Calculated properties

InS (Pnnm), uniaxial strain ε = -3% along [100] by r²SCAN → volume 24.4 Å³ per atom; vs lab value: unstrained InS (Pnnm): volume = 23.29 Å³/atom (diffraction)